DFT results

niggliite (PtSn) (-1% axial strain in the [1-100] direction) was studied in PBEsol, where its volume equals 20.0 Å³/atom. In the lab, unstrained PtSn (P63/mmc) shows a volume of 19.81 Å³/atom (diffraction). Na3As-type trirubidium arsenide was studied in MACE-MPA-0 (machine-learned potential), where its volume equals 43.8 Å³/atom. Within PBE, wurtzite tin monocarbide (space group P63mc) (+0.75% (0001) biaxial strain) is found to have a lowest optical phonon at the zone centre (negative if imaginary) of 98.24 cm⁻¹. Within PBE+D3(BJ), fluorite calcium difluoride (+1.5% uniaxial deformation along [110], cell otherwise fixed) is found to have a lowest optical phonon at the zone centre (negative if imaginary) of 229.2 cm⁻¹. Within r²SCAN, monoclinic Na3BN2 (space group P21/c) (-0.8% (100) biaxial strain) is found to have a mean electron effective mass of 0.46 m_e. Within HSE06, orthorhombic HgZn4Se4Te (space group Imm2) (-2.4% (001) biaxial strain) is found to have a calculated band gap of 1.26 eV. Within PBE, orthorhombic Rb2SnO2 (space group P212121) is found to have a lattice constant a of 5.896 Å, a lattice constant b of 7.647 Å, a lattice constant c of 11.48 Å, a density of 4.128 g/cm³, a mean distance to the nearest neighbour of 2.379 Å and a shortest distance from Sn to its first shell of neighbours of 2.029 Å. As measured, it has a = 5.761, b = 7.493, c = 11.167 Å (diffraction, on the paper's own axes). Within PBE, tetragonal TaNbC2 (space group P4/mmm) is found to have a density of states within about 0.2 eV of the Fermi level of 0.338 states/eV per atom, a mean Fermi velocity of 8.460 10⁵ m/s, a Drude plasma energy (mean over directions) of 7.647 eV, a Drude plasma energy (in the basal plane) of 7.609 eV, a Drude plasma energy (along c) of 7.722 eV and a resistivity times mean free path, ρλ (mean over directions) of 7.275 10⁻¹⁶ Ω m².